Crystal  Space group  Case  observed  Functional  Remark  Result
orthorhombic HFeSe2  Pnnm  (100) in-plane biaxial strain of +1.5%  -  LDA  -  volume 13 Å³ per atom
orthorhombic Ag5CuGe2  Pmm2  -  -  MACE-MPA-0 (machine-learned potential)  without LO-TO splitting  highest zone-center phonon frequency 157 cm⁻¹
rhombohedral ordered Si3.5Ge0.5C3  R3m  at 8 gigapascals  -  rev-vdW-DF2  -  change in volume -8.229 %
BaAuInAs2  P3m1  -  -  PBEsol  -  theoretical band gap 0.0 eV
trigonal GeTiCSn  P3m1  -  -  PET-OMAD-S (machine-learned potential)  -  shear modulus (Hill average) 28.50 GPa; Young's modulus (Hill average) 77.31 GPa; elastic constant C11 111.8 GPa; elastic constant C12 63.11 GPa; elastic constant C13 73.40 GPa; elastic constant C33 198.8 GPa
Al3Nb3C4  P-3m1  at 5 GPa  -  PBEsol  -  lattice constant a 3.099 Å; lattice constant c 14.68 Å; density 5.545 g/cm³; mean distance to the nearest neighbour 2.085 Å; mean distance from the Al site to its first shell of neighbours 2.078 Å
rhombohedral ordered ZnSe0.5Te0.5  R3m  -  -  optB88-vdW  -  volume 27 Å³ per atom
CaO  -  (001) in-plane biaxial strain of +3%  unstrained CaO (Fm-3m): highest zone-centre phonon 311 cm⁻¹  PBEsol+D4  without LO-TO splitting  highest zone-center phonon frequency 322 cm⁻¹
orthorhombic HfSn3O8  Immm  -  -  SevenNet-l3i5+D3(BJ) (machine-learned potential)  -  volume 12 Å³ per atom
SiP  -  atomically thin sheet, biaxial strain ε∥ = -2%  -  PBEsol  -  ionization potential 5.6 eV
orthorhombic Ru2NiAl3  Pmmm  uniaxial strain ∥ [100]: +2.25%, transverse dimensions constant  -  PET-MAD-S 1.6 (machine-learned potential)  -  energy relative to the unstrained cell 5.840 meV/atom; uniaxial stress, positive in tension 6.355 GPa
trigonal NiFe2  P-3m1  -  -  PBEsol  -  density 8.592 g/cm³; mean distance to the nearest neighbour 2.481 Å; lattice constant a 2.482 Å; lattice constant c 6.174 Å; mean distance from the Fe site to its 3 nearest neighbours 2.481 Å